According to GFN1-xTB (tight binding), a substitutional In atom in diamond cubic Si (1 in 32) has a theoretical widest gap near the Fermi level of 0.338 eV and a theoretical gap between filled and empty levels of 0.000 eV. Experimentally, undoped Si (diamond cubic, Fd-3m) has a band gap of 1.12 eV (300 K, absorptance spectroscopy with Tauc analysis).

At the r2SCAN+rVV10 level, Ga substituting for In in ScInN2 [R-3m] (1 in 8) shows a theoretical widest gap near the Fermi level of 1.277 eV and a theoretical gap between filled and empty levels of 1.277 eV.

At the DFT-LDA level, Si incorporated on the Ga sublattice (site 2 of 2) in Ga3AlP4 [Pmm2, orthorhombic] (1 in 12) shows a theoretical widest gap near the Fermi level of 1.431 eV and a theoretical gap between filled and empty levels of 0.000 eV.

At the HSEsol level, Mg2SSe [P3m1, trigonal] shows a theoretical widest gap near the Fermi level of 3.531 eV and a theoretical gap between filled and empty levels of 3.531 eV.

At the HSE level, neutral interstitial Ar in Al4N3P [P-43m, cubic] (64-atom cell) (remark: doubtful: the cells may differ in a second way, such as a distortion that only some of them made, so their differences needn't come from the stated change) shows a theoretical widest gap near the Fermi level of 2.472 eV and a theoretical gap between filled and empty levels of 2.472 eV.

At the GGA-PBEsol level, a neutral Ga antisite on the P site (next to 2 Ga and 2 In) in In2GaP3 [Imm2, orthorhombic] (30-atom cell) shows a theoretical widest gap near the Fermi level of 0.531 eV and a theoretical gap between filled and empty levels of 0.000 eV.

At the GGA-PBE level, Li3PS4 [Fmm2, orthorhombic] (under -0.75% of biaxial strain in the (110) plane (on the ordered crystal's own axes)) shows a theoretical widest gap near the Fermi level of 2.767 eV and a theoretical gap between filled and empty levels of 2.767 eV.

According to GGA-PBEsol, neutral interstitial O in wurtzite AlN [P6_3mc, hexagonal] (48-atom cell) has a theoretical widest gap near the Fermi level of 3.908 eV and a theoretical gap between filled and empty levels of 3.908 eV. When undoped AlN (wurtzite, P63mc) is measured, the band gap is 5.9 eV (300 K).

According to HSE06@PBE, Cl incorporated on the O sublattice in β-LuBO3 (16.7% Cl) has a theoretical widest gap near the Fermi level of 3.170 eV, a theoretical gap between filled and empty levels of 1.689 eV, a net spin moment of the cell of 1 μB and a largest spin moment on one atom of 0.099 μB.

According to r²SCAN, anatase-type SnO2 [I4_1/amd, tetragonal] has a theoretical widest gap near the Fermi level of 2.329 eV and a theoretical gap between filled and empty levels of 2.329 eV. Experiment gives SnO2 (rutile, P42/mnm) a band gap of 3.62 eV (298 K).

At the PW91 level, a neutral Al interstitial in Pb2AlNbO6 [P4/mmm] (30-atom cell) shows a theoretical widest gap near the Fermi level of 0.822 eV and a theoretical gap between filled and empty levels of 0.000 eV.

According to GGA-PBE, a neutral vacant Br site in Cs3RbBr2I2 [R-3m, rhombohedral] (32-atom cell) has a theoretical widest gap near the Fermi level of 3.235 eV and a theoretical gap between filled and empty levels of 0.029 eV.

According to DFT-LDA, a neutral Br vacancy in Cs2ClBr [P4/mmm] (32-atom cell) has a theoretical widest gap near the Fermi level of 3.955 eV and a theoretical gap between filled and empty levels of 0.000 eV.

At the PBE+D3(BJ) level, Si incorporated on the Ga sublattice (site 3 of 4) in Ga4TeSe2S [P3m1, trigonal] (1 in 16) shows a theoretical widest gap near the Fermi level of 0.532 eV and a theoretical gap between filled and empty levels of 0.000 eV.

At the GGA-PBE level, C incorporated on the N sublattice (site 1 of 2) in beta-Si3N4 (1 in 16) shows a theoretical widest gap near the Fermi level of 2.976 eV and a theoretical gap between filled and empty levels of 0.530 eV. Experiment gives undoped Si3N4 (amorphous) a band gap of 5.0 eV (298 K).

According to DFT-LDA, N incorporated on the O sublattice (next to 1 Ga and 3 Mg) in AlGaMgO4 [R3m, rhombohedral] (25% N) has a theoretical widest gap near the Fermi level of 1.108 eV and a theoretical gap between filled and empty levels of 0.000 eV.

According to GGA-PBE, La2YAlO6 [R-3] has a theoretical widest gap near the Fermi level of 4.341 eV and a theoretical gap between filled and empty levels of 4.341 eV.

At the GGA-PBE level, a neutral vacant Li site (site 1 of 2) in Li2TaNbO6 [R3, rhombohedral] (40-atom cell) shows a theoretical widest gap near the Fermi level of 3.384 eV and a theoretical gap between filled and empty levels of 0.000 eV.

At the HSE03 level, Ga incorporated on the Ge sublattice (site 2 of 2) in HfZrGe2O8 [I-4, tetragonal] (1 in 4) shows a theoretical widest gap near the Fermi level of 5.236 eV, a theoretical gap between filled and empty levels of 0.000 eV, a net spin moment of the cell of 1 μB and a largest spin moment on one atom of 0.139 μB.

At the r2SCAN+D3(BJ) level, Se incorporated on the N sublattice in zinc-blende GaN (1 in 16) shows a theoretical widest gap near the Fermi level of 1.578 eV and a theoretical gap between filled and empty levels of 0.000 eV. Experiment gives undoped GaN (zinc blende, F-43m) a band gap of 3.28 eV (direct).

At the rev-vdW-DF2 level, Ga incorporated on the Sn sublattice (site 3 of 3) in PbSn3O4 [P4mm, tetragonal] (8.33% Ga) shows a theoretical widest gap near the Fermi level of 0.510 eV and a theoretical gap between filled and empty levels of 0.000 eV.

At the HSE level, Na4CuPdF8 [P-1] (remark: doubtful) shows a theoretical widest gap near the Fermi level of 3.562 eV.

According to GGA-PBE, Zn2SSe [P3m1] has a theoretical widest gap near the Fermi level of 1.523 eV and a theoretical gap between filled and empty levels of 1.523 eV.

At the PBE+D3(BJ) level, Bi incorporated on the Sn sublattice in ZrSnS3Se [P3m1, trigonal] (1 in 4) (remark: doubtful) shows a theoretical widest gap near the Fermi level of 0.421 eV.

According to PW91, Sc3AlN4 [R-3m] has a theoretical widest gap near the Fermi level of 0.204 eV and a theoretical gap between filled and empty levels of 0.204 eV.

At the HSE06@PBE level, a neutral O vacancy in stishovite (SiO2) [P42/mnm] (24-atom cell) shows a theoretical widest gap near the Fermi level of 4.845 eV and a theoretical gap between filled and empty levels of 4.845 eV. Experimentally, undoped SiO2 (P42/mnm) has an optical gap of 8.75 eV (single crystal, 290 K, optical absorption threshold).

According to HSE06@PBE, BaPbZr2O6 [Pmm2, orthorhombic] has a theoretical widest gap near the Fermi level of 4.823 eV and a theoretical gap between filled and empty levels of 4.823 eV.

According to HSE06@PBE, a neutral Mo antisite on the W site in WMoSe2Te2 [P3m1, trigonal] (under +2.25% of biaxial strain in the (0001) plane, 24-atom cell) has a theoretical widest gap near the Fermi level of 1.082 eV and a theoretical gap between filled and empty levels of 1.082 eV.

At the DFT-LDA level, La incorporated on the Ba sublattice in orthorhombic BaH2 (1 in 8) shows a theoretical widest gap near the Fermi level of 2.133 eV and a theoretical gap between filled and empty levels of 0.000 eV.

At the GGA-PBE level, Ga2AlInO6 [R3, rhombohedral] shows a theoretical widest gap near the Fermi level of 2.415 eV and a theoretical gap between filled and empty levels of 2.415 eV.

According to r²SCAN, SnSi4C5 [Cm] has a theoretical widest gap near the Fermi level of 1.342 eV and a theoretical gap between filled and empty levels of 1.342 eV.

At the HSE level, CaCl2-type TiO2 (under -1.2% of biaxial strain in the (100) plane) shows a theoretical widest gap near the Fermi level of 3.434 eV and a theoretical gap between filled and empty levels of 3.434 eV. Experiment gives TiO2 (TiO2(B)) a band gap of 3.0 eV (n-type).